Calculated properties

| crystal | space group | system | functional | remark | result | experiment |
|---|---|---|---|---|---|---|
| MoTi$_{2}$NbS$_{8}$ | P-6m2, no. 187 | - | optB88-vdW | - | N(E) within ~0.4 eV of E$_{F}$ 0.382 states/eV per atom | - |
| InSc$_{6}$N$_{7}$ | R-3m, no. 166 | +2% biaxial strain in the (0001) plane | DFT-PBEsol | - | (0001) out-of-plane strain -0.964 % | - |
| Mo$_{3}$WSe$_{8}$ | Pmm2, no. 25 | +0.75% biaxial strain in the (010) plane | GFN1-xTB (tight binding) | doubtful: it relaxed to a cell whose proportions differ from the given one's by over 8% | V/N 20.0 Å^3/atom | - |
| ZnHgS$_{2}$ | P3m1, no. 156 | - | MACE-MPA-0 (machine-learned potential) | - | formation energy -0.44 eV per atom | - |
| AlTiC$_{2}$ | P4/mmm, no. 123 | - | DFT-PBE | - | N(E) within ~0.2 eV of E$_{F}$ 0.531 states/eV per atom; ⟨v$_{F}$⟩ 4.228 10⁵ m/s; G$_{Hill}$ 109.7 GPa; VRH-averaged elastic modulus E 281.1 GPa; elastic tensor component C$_{11}$ 376.7 GPa; elastic tensor component C$_{12}$ 153.0 GPa | - |
| In8Te3Se3S2 | Pm | - | HSE06@PBE | - | calculated E$_{g}$ 0.83 eV | - |
| RbSn2AsBr2 | P-6m2 | - | DFT-PBE | - | formation energy -0.75 eV per atom | - |
| zinc-blende InP | - | -0.5% biaxial strain in the (001) plane | MACE-MPA-0 (machine-learned potential) | - | V/N 26.6 Å^3/atom | unstrained InP (F-43m): volume = 25.03 Å³/atom (diffraction) |